{"formula": "FeSi-type chromium monogermanide", "xc": "PBEsol", "ΔH_f [eV atom⁻¹]": -0.05}
{"formula": "TaBeB", "sg": "P-6m2", "xc": "r2SCAN", "D_calc [g/cm3]": 11.26, "energy relative to competing phases [meV/atom]": -82, "atomisation energy per atom [eV atom⁻¹]": 6.71, "density of states at the Fermi level [per eV per atom]": 0.06}
{"formula": "magnesium diselenite", "sg": "Pbcn", "xc": "HSE06", "calculated smallest valence-to-conduction band separation at the same k-point [eV]": 4.40}
{"formula": "silver bismuth sulphide", "sg": "R-3m", "xc": "r2SCAN", "atomic volume [Å³ per atom]": 22.2, "measured": "AgBiS2 (P-3m1): volume = 22.79 Å³/atom (diffraction)"}
{"formula": "B2 FeCo (2 1 0)", "sg": "Pm-3m", "xc": "r2SCAN", "surface formation energy [J m-2]": 2.92}
{"formula": "Ba₃P₂O₆", "sg": "P-1", "xc": "r2SCAN", "D_calc [g/cm3]": 4.75, "energy relative to competing phases [meV/atom]": 180, "atomisation energy per atom [eV atom⁻¹]": 5.48}
{"formula": "KIn4", "sg": "I4/mmm", "xc": "r2SCAN", "ΔH_f [eV atom⁻¹]": -0.25}
{"formula": "X2-Sc2SiO5", "sg": "C2/c", "xc": "r2SCAN", "atomic volume [Å³ per atom]": 11.7}